First-principles data

Formula & Symmetry & System & Theory & Remark & Result & measured \\
\hline
monoclinic ordered Ta0.25Nb0.75S2 & P2/m & neutral vacant sulfur site (site 1 of 4), 24 atoms/cell & GFN1-xTB (tight binding) & - & density of states N(E) averaged over approximately E_F ± 0.4 eV 0.940 states/eV per atom & - \\
tetragonal ordered Sn0.75Si0.25 & P-4m2 & - & SevenNet-l3i5 (machine-learned potential) & - & shear modulus (VRH average) 15.43 GPa; Young's modulus (Voigt–Reuss–Hill average) 41.30 GPa; enthalpy of mixing ΔH_mix with respect to pure Fd-3m silicon and Fd-3m tin 110.1 meV atom⁻¹ & - \\
monoclinic ordered Sb2Se0.5S0.5Te2 & Pm & freestanding sheet, layer count 2 & DFT (LDA) & doubtful & ionization energy 5.0 eV & - \\
trigonal PbGe (lead germanide) & P3m1 & silver-on-lead substitution (site 1 of 3), 1 out of 12 & DFT (PBE) & - & density of states N(E) averaged over approximately E_F ± 0.4 eV 0.410 states/eV per atom & - \\
SbOBr & - & freestanding sheet & DFT (r2SCAN) & - & electron affinity χ 5.0 eV & - \\
trigonal Al2NP & P3m1 & silicon-on-phosphorus substitution, 1 out of 9 & DFT (PBEsol) & - & ΔE_sub 2.2 eV & - \\
monoclinic Ti6C5N & C2/m & arsenic-on-carbon substitution (site 1 of 3), 1 out of 15 & rev-vdW-DF2 & doubtful: it includes the strain energy of another functional's geometry & ΔE_sub 2.8 eV & - \\
Ag2CuAl2 & C2/m & - & PBE+D3(BJ) & - & density of states N(E) averaged over approximately E_F ± 0.2 eV 0.269 states/eV per atom & - \\
triclinic ZrSnGe2O8 & P-1 & - & DFT (PBEsol) & doubtful: the cell and its end members may not have kept one structure & mixing enthalpy with respect to P21/c SnGeO4 and P21/c ZrGeO4 -3.616 meV atom⁻¹ & - \\
millerite (NiS) & R3m & - & RPBE & - & density of states N(E) averaged over approximately E_F ± 0.4 eV 0.507 states/eV per atom & - \\
TiCoSi4 & Amm2 & (010) surface, 5.2 Å film & DFT (LDA) & - & density of states N(E) averaged over approximately E_F ± 0.2 eV 0.499 states/eV per atom & - \\
orthorhombic InGa2N3 (indium gallium nitride) & Cmc21 & (100) surface, film 5.0 angstroms in thickness & DFT (PBE) & - & calculated E_g^dir 1.077 eV & - \\
cubic Si4Ge3C & P-43m & neutral vacant carbon site, 32-site supercell, all Δμ = 0 relative to the elemental phases & MACE-MPA-0 (machine-learned potential) & - & formation energy 0.1 eV & - \\
MoO3-II & P21/m & sheet, 1 layer & rev-vdW-DF2 & - & cleaving energy 0.3 J/m² & - \\
monoclinic ordered YSc1.5Al0.5N3(010) slab & C2/m & film 9.7 angstroms in thickness & DFT (LDA) & doubtful: it includes the strain energy of another functional's geometry & surface energy per unit area 2.6 J/m² & - \\
orthorhombic Co2PtPd intermetallic & Pmmm & - & DFT (PBE) & - & min. optical phonon freq. at Γ (imag. as negative) 87.72 1/cm & - \\
triclinic MgZn5O6 (magnesium zinc oxide) & P1 & gallium-on-zinc substitution (site 5 of 5), 1 out of 10 & revPBE & - & calculated widest gap in the density of states around E_F 1.152 eV; calculated energy of the lowest unoccupied state relative to the highest occupied state 0.000 eV & - \\
trigonal GeBi3SbSe7 & P3m1 & neutral antimony-on-selenium antisite (site 5 of 7), 36-site supercell, all Δμ = 0 relative to the elemental phases & rVV10 & - & formation energy 1.6 eV & - \\
CeCu2Ge2 & I4/mmm & (100) surface, 4.1 Å film & DFT (PBEsol) & - & calculated VBM–CBM gap 0.0 eV & bulk CeCu2Ge2 (I4/mmm): band gap 0 eV (a metal, no gap) \\
monoclinic ordered YTa0.5Nb0.5O4 & C2 & neutral vacant oxygen site (site 4 of 4), 24 atoms/cell & PBE0@PBE & - & calculated widest gap in the density of states around E_F 3.541 eV; calculated energy of the lowest unoccupied state relative to the highest occupied state 2.778 eV & - \\
w-BN(11-20) slab & P63mc & film 7.6 angstroms in thickness & DFT (PBEsol) & - & electron affinity χ 2.8 eV & BN (cubic, F-43m): electron affinity -0.3 eV \\
B20 NiSi(001) slab & P213 & film 8.9 angstroms in thickness & DFT (PBEsol) & - & E_vac − E_F 4.8 eV & NiSi (Pnma): work function 4.82 eV \\
hexagonal Ti5Ge3 (titanium germanide) & P63/mcm & neutral hydrogen interstitial, 32 atoms/cell & DFT (PBEsol) & - & density of states N(E) averaged over approximately E_F ± 0.4 eV 0.766 states/eV per atom & - \\
rhombohedral ordered Cd0.5Hg0.5S0.5Se0.5(11-20) slab & R3m & film 8.4 angstroms in thickness & HSEsol & - & ionization energy 6.2 eV & - \\